BaGd2CoO5 (Immm): theory against experiment

Volume
- calculated, r2SCAN+U: 14.27 Å³/atom
- calculated, PBE: 14.3 Å³/atom
- expt.: 14.26 Å³/atom (diffraction)